First-principles data

Formula; Space group; System; Functional; Volume [Å³/atom]; measured
Sr4As2O; I4/mmm, #139; -; PBE; 27.9; -
copper monobromide; P-43m, #215; -; r2SCAN+D4; 20.3; CuBr (F-43m): volume = 23.09 Å³/atom (diffraction)
KMgInSb2; P3m1, #156; -; HSEsol; 32.2; -
Y2AsO2; P-3m1, #164; -; r²SCAN; 17.6; -
TlBa2NbO6; Fm-3m; -; HSE06; 14.8; -
rock-salt RbI; Fm-3m; -; r2SCAN+rVV10; 48.7; volume = 49.21 Å³/atom (diffraction)
FeBe2H6; P-31m, #162; -; r²SCAN; 6.4; -
KCd4Bi3; R-3m; no spin; r²SCAN; 33.1; -
CsCl-type LaHg; -; spin polarization neglected; r²SCAN; 29.6; LaHg (Pm-3m): volume = 28.85 Å³/atom (diffraction)
YbNiGa2; Cmcm, #63; -; r²SCAN; 17.1; -
NbS2Br2; C2/m, #12; -; HSEsol; 25.4; -
Tl2TeI6; P4/mnc; -; r2SCAN+rVV10; 40.0; Tl2TeI6 (P21/c): volume = 40.12 Å³/atom (diffraction)